Computed values

Crystal; Symmetry; Case; Functional; Computed smallest direct gap [eV]; experiment
MgMoN2; P6_3/mmc; under 12 GPa pressure; HSE06; 2.409; -
BaZrO3; I4/mcm; strained +1.5% in shear between [110] and [001]; PBE0; 5.413; unstrained BaZrO3 (cubic perovskite, Pm-3m): smallest direct gap 4.86 eV (UV-visible transmittance)